DFT results

compound; symmetry; system; functional; V/N [Å^3/atom]; observed
monoclinic La3Y2Ta2O12; #8; -; HSE06; 14.6; -
cubic Ta2WRu; #225; -; r²SCAN; 16.3; -
CdSe; Fm-3m; -; PBEsol+D3(BJ); 21.6; CdSe (P63mc): volume = 28.05 Å³/atom (diffraction)
Mg2STe; R3m; -; PBEsol; 27.5; -
SbO2At; Cmcm; +2% biaxial strain in the (001) plane; r2SCAN+D3(BJ); 20.8; -
tetragonal BaSr3Ni4Si4; #107; -; BEEF-vdW; 24.6; -
InGeTe2; R-3m; +3% biaxial strain in the (0001) plane; r²SCAN; 29.1; -
A15 Nb3Au; -; -1.5% biaxial strain in the (111) plane; r2SCAN+SOC; 17.5; unstrained Nb3Au (Pm-3n): volume = 17.66 Å³/atom (diffraction)
orthorhombic MoPt3; #59; -1.6% biaxial strain in the (100) plane; PET-OMat-S (machine-learned potential); 15.2; -
rhombohedral SnZnS2; #160; +0.75% biaxial strain in the (0001) plane; r2SCAN+rVV10; 24.5; -
cubic TaMo3; #225; -; rev-vdW-DF2; 16.1; -
trigonal Sc2O2Se; #164; -1% uniaxial strain along [0001]; rVV10; 14.7; -
tetragonal Y2SbSe; #123; -; LDA; 25.4; -
CSi4; I-4m2; -; r²SCAN; 15.8; -
HfTiZrNi4Sb4; I-4; -; N12; 18.8; -
tetragonal Rb2NbO3F; #107; -; vdW-DF3-opt1; 16.2; -